First-principles data

| formula | space group | case | functional | remark | theoretical band-gap energy [eV] | measured |
|---|---|---|---|---|---|---|
| CdI2-type platinum dioxide | - | 2D sheet, 4 layers | r2SCAN+D3(BJ) | - | 1.7 | PtO2 (P-3m1): band gap = 1.8 eV (nanostructure, quoted from Jin et al.) |
| gallium aluminum arsenide (Ga2AlAs3) | P3m1 | (11-20) surface, 10.2 Å film | HSE06 | - | 1.5 | - |
| CaSi2 (calcium disilicide) | - | slab cut parallel to the (11-20) plane, about 12 Å thick, with La for the outermost Ca | PBE | - | 0.0 | - |
| Al6GaBP8 | F-43m | - | PBEsol | - | 1.0 | - |
| open-framework Si (Si24) | Cmcm | (001) surface, 6.4 Å film, hydrogen-capped | PBE0@PBE | - | 2.0 | bulk Si (Si24, Cmcm): band gap = 1.35 eV (quasi-direct) |
| wurtzite boron phosphide (10-10) | P63mc | 11.0 Å film | HSE06 | - | 1.3 | bulk BP (zinc blende, F-43m): band gap = 2.0 eV |
| jadeite (NaAlSi2O6) | C2/c | - | PBEsol+D3(BJ) | - | 5.2 | - |
| Fe (iron) | - | slab cut parallel to the (111) plane, about 8 Å thick, with Mn for the outermost Fe | PW91 | - | 0.0 | - |
| ZnSe (zinc selenide) | - | - | HSE06@PBE | - | 2.3 | band gap = 2.82 eV (zincblende, direct) |
| aluminum gallium oxide (Al3GaO6) | Cm | - | HSE06@PBE | - | 5.7 | Al3GaO6 (alloy, R-3c): band gap = 7.88 eV (film, XPS energy-loss onset) |
| MgSnO3 (magnesium metastannate) | - | slab cut parallel to the (0001) plane, about 10 Å thick, with Zn for the outermost Mg | PBE | - | 2.5 | - |
| ilmenite-type MgGeO3 | R-3 | - | PBE+U | - | 3.2 | MgGeO3 (Pbca): optical gap = 5.68 eV (polycrystal, 295 K, diffuse reflectance) |
| CrAsS4 | - | sheet | HSE06 | not the ground state | 1.7 | - |
| NiFe | - | (101) film, about 10 Å thick | PBEsol | - | 0.0 | - |
| Ta2NbN3 | Amm2 | - | PBE | - | 0.0 | - |
| silver zinc indium selenide (AgZn2InSe4) | Fmm2 | - | PBEsol | - | 0.4 | - |
| scandium indium gallium nitride (Sc3In2GaN6) | R3 | - | r2SCAN+D3(BJ) | - | 2.0 | - |
| Pb5S2Se2Te (11-20) | R-3m | 8.6 Å film | PBEsol | - | 1.1 | - |
| K4ZnAsP | R3m | - | PBE0@PBE | - | 2.1 | - |
| Pb5S3SeTe (11-20) | R3m | 6.4 Å film | PBEsol | - | 0.6 | - |
| polar orthorhombic zirconia (100) | - | 7.9 Å film | HSE06@PBE | - | 5.5 | bulk ZrO2 (phase not stated): band gap = 5.8 eV |
| indium gallium sulfide (InGaS2) | - | 2D sheet | revPBE | - | 2.2 | - |
| lithium niobium sulfide (LiNbS3) | R3c | (11-20) surface, 9.5 Å film | HSE06@PBE | - | 2.3 | - |
| Cs3HF2 | Immm | - | r²SCAN | - | 3.6 | - |
| ScAl3N4 | Cm | - | LDA | - | 3.6 | - |
| SnGeSi (100) | Ima2 | 6.2 Å film, hydrogen-capped | PBE | - | 1.2 | - |
| GaSnTe2 | P4/mmm | (110) surface, 9.1 Å film | r²SCAN | - | 0.0 | - |
| Sc2S2Se (100) | I-4m2 | 7.6 Å film | HSE06+D3(BJ) | - | 1.3 | - |
| Bi3SbS2TeSe3 | Cm | sheet, 2 layers | HSE06@PBE | - | 0.7 | - |
| Pb2SSe | Pmn21 | (100) surface, 6.4 Å film | HSEsol | - | 0.9 | bulk PbS0.5Se0.5 (alloy, Fm-3m): band gap = 0.33 eV (300 K) |
| SnO | Pmn21 | sheet, 1 layer | HSE06 | - | 3.4 | SnO (P4/nmm): optical gap = 4.2 eV (nanostructure, 1 layer, electron energy-loss onset) |
| gallium aluminum nitride (GaAlN2) | P3m1 | (11-20) surface, 9.4 Å film | HSE06@PBE | - | 3.6 | - |